rev-vdW-DF2 run on In2PbF4 (space group I4/mmm, No. 139) finished: calculated band-gap energy = 1.4 eV
r2SCAN run on strontium pyrotantalate (Sr2Ta2O7) (space group Cmc2_1, No. 36) (remark: doubtful) finished: hole effective mass (harmonic mean over directions) = 1.897 mₑ
LDA run on SnMg2F6 (space group P-62m, No. 189) finished: volume = 13 Å^3/atom
PBEsol run on BaCdIrZn6 (space group P3m1, No. 156) finished: calculated band-gap energy = 0.0 eV
PBEsol run on TaMoMn (space group Imma, No. 74) finished: mass density = 12.43 g/cm^3, average nearest-neighbor distance = 2.632 Å, unit cell dimension a = 5.032 Å, b lattice parameter = 5.036 Å, c lattice constant = 6.999 Å, ⟨d⟩ from the Mo site to its 6 NNs = 2.502 Å
r2SCAN run on dicalcium stannate (Ca2SnO4) (space group Pbam, No. 55) finished: volume = 13 Å^3/atom [lab value: volume = 13.02 Å³/atom (diffraction)]
PBEsol run on SrCu2GeO4 (space group P3_221, No. 154) finished: volume = 13 Å^3/atom
LDA run on ReNi7 (space group Fm-3m, No. 225) (remark: doubtful: it includes the strain energy of another functional's geometry) finished: formation energy from the elements = 0.1 eV atom⁻¹